Simulation summary

According to r²SCAN, RbTcF6 (space group Fm-3m) has a lattice parameter a of 9.354 angstrom, a ρ_calc of 2.413 g/cm³ and an average nearest-neighbor distance ⟨d_NN⟩ of 1.991 angstrom. According to r²SCAN, ordered Zr0.5Ti0.5TaMo3 (space group Amm2) (-0.5% (001) biaxial strain) has a lattice parameter a of 3.185 angstrom, a lattice constant b of 4.613 angstrom, a lattice parameter c of 22.55 angstrom, a ρ_calc of 10.79 g/cm³, an average nearest-neighbor distance ⟨d_NN⟩ of 2.722 angstrom and a shortest Mo–neighbor distance in the first coordination shell of 2.654 angstrom. According to r²SCAN+D3(BJ), ordered BiSbS0.5Se0.5Te2 (space group Cm) (-2% uniaxial deformation along [001]) has a lattice parameter a of 20.42 angstrom, a lattice constant b of 4.262 angstrom, a lattice parameter c of 7.194 angstrom, a ρ_calc of 6.867 g/cm³, an average nearest-neighbor distance ⟨d_NN⟩ of 2.901 angstrom and a shortest S–neighbor distance in the first coordination shell of 2.569 angstrom. At the r²SCAN+D3(BJ) level, Te2P2Se (space group C2/m) shows a lattice parameter a of 6.599 angstrom, a lattice constant b of 3.806 angstrom, a lattice parameter c of 9.899 angstrom, a ρ_calc of 5.428 g/cm³, an average nearest-neighbor distance ⟨d_NN⟩ of 2.695 angstrom and a mean P–neighbor distance (6 nearest neighbors) of 2.702 angstrom. According to r²SCAN, ordered Ga0.8Al0.2As0.2Sb0.8 (space group R3m) has a lattice parameter a of 4.283 angstrom, a lattice parameter c of 52.43 angstrom, a ρ_calc of 5.190 g/cm³ and an average nearest-neighbor distance ⟨d_NN⟩ of 2.595 angstrom. In experiments on Sc2Te3 (Sc2Te3 type, rhombohedral, R-3m), the density is 5.26 g/cm³ (298 K). According to r²SCAN, scandium sesquitelluride (space group C2/c) has a lattice parameter a of 7.253 angstrom, a lattice constant b of 12.43 angstrom, a lattice parameter c of 7.135 angstrom, a ρ_calc of 5.180 g/cm³, an average nearest-neighbor distance ⟨d_NN⟩ of 2.899 angstrom and a lattice angle β of the conventional cell of 109.6 °. Experiment gives RuC4O4 (Ibam) a = 7.06 Å (295 K, powder X-ray diffraction, on the paper's own axes). At the r²SCAN+rVV10 level, ruthenium tetracarbonyl (space group Ibam) shows a lattice parameter a of 6.769 angstrom, a lattice constant b of 13.97 angstrom, a lattice parameter c of 5.726 angstrom, a ρ_calc of 2.613 g/cm³ and an average nearest-neighbor distance ⟨d_NN⟩ of 1.230 angstrom. At the r²SCAN level, V2In (space group I4/mmm) (+3% uniaxial deformation along [001]) shows a lattice parameter a of 3.161 angstrom, a lattice parameter c of 9.675 angstrom, a ρ_calc of 7.446 g/cm³, an average nearest-neighbor distance ⟨d_NN⟩ of 2.628 angstrom, a shortest In–neighbor distance in the first coordination shell of 2.920 angstrom and a longest In–neighbour distance in the first coordination sphere of 3.161 angstrom. According to HSE, ordered Cd0.75Mg0.25S0.5Te0.5 (space group P3m1) (external pressure of 6 GPa) has a lattice parameter a of 4.222 angstrom, a lattice parameter c of 13.86 angstrom, a ρ_calc of 5.284 g/cm³, an average nearest-neighbor distance ⟨d_NN⟩ of 2.509 angstrom and a ⟨d_NN⟩ (Mg site, 4-fold coordination) of 2.583 angstrom. According to r²SCAN, Ge5Si2C (space group Cmm2) (external pressure of 8 GPa) has a lattice parameter a of 7.327 angstrom, a lattice constant b of 7.375 angstrom, a lattice parameter c of 5.190 angstrom, a ρ_calc of 5.108 g/cm³, an average nearest-neighbor distance ⟨d_NN⟩ of 2.122 angstrom and a shortest C–neighbor distance in the first coordination shell of 1.959 angstrom. At the r²SCAN level, Hf2MoSiC4 (space group P3m1) shows a lattice parameter a of 3.344 angstrom, a lattice parameter c of 11.28 angstrom, a ρ_calc of 8.046 g/cm³, an average nearest-neighbor distance ⟨d_NN⟩ of 2.003 angstrom, a shortest C–neighbor distance in the first coordination shell of 1.890 angstrom and a longest C–neighbour distance in the first coordination sphere of 2.209 angstrom. At the r²SCAN level, ordered Ge0.875Si0.125 (space group R3m) shows a lattice parameter a of 3.990 angstrom, a lattice parameter c of 39.06 angstrom, a ρ_calc of 4.963 g/cm³ and an average nearest-neighbor distance ⟨d_NN⟩ of 2.433 angstrom. When unstrained PbO (litharge (tetragonal), P4/nmm) is measured, the density is 9.3 g/cm³. When unstrained PbO (tetragonal, P4/nmm) is measured, a = 3.976, c = 5.023 Å. According to r²SCAN+rVV10, alpha-plumbous oxide (space group P4/nmm) (-1.5% uniaxial deformation along [001]) has a lattice parameter a of 4.000 angstrom, a ρ_calc of 9.430 g/cm³, an average nearest-neighbor distance ⟨d_NN⟩ of 2.323 angstrom, a shortest O–neighbor distance in the first coordination shell of 2.323 angstrom, a longest O–neighbour distance in the first coordination sphere of 2.323 angstrom and an average strain perpendicular to the loading direction of 0.209 %. At the r²SCAN level, ordered In0.25Ga0.25Al0.5N (space group I-42m) shows a lattice parameter a of 4.565 angstrom, a lattice parameter c of 9.066 angstrom, a ρ_calc of 5.177 g/cm³, an average nearest-neighbor distance ⟨d_NN⟩ of 1.943 angstrom, a shortest Al–neighbor distance in the first coordination shell of 1.909 angstrom and a longest Al–neighbour distance in the first coordination sphere of 1.909 angstrom. At the HSE level, CdZn2Se3 (space group Cc) shows a lattice parameter a of 7.153 angstrom, a lattice constant b of 12.42 angstrom, a lattice parameter c of 7.137 angstrom, a ρ_calc of 5.325 g/cm³, an average nearest-neighbor distance ⟨d_NN⟩ of 2.496 angstrom and a lattice angle β of the conventional cell of 109.2 °. Experimentally, Co2FeSi (Fm-3m) has a = 5.64 Å (Heusler). At the r²SCAN level, Co2FeSi (space group Fm-3m) shows a lattice parameter a of 5.600 angstrom, a ρ_calc of 7.632 g/cm³, an average nearest-neighbor distance ⟨d_NN⟩ of 2.425 angstrom, a shortest Si–neighbor distance in the first coordination shell of 2.425 angstrom and a longest Si–neighbour distance in the first coordination sphere of 2.425 angstrom.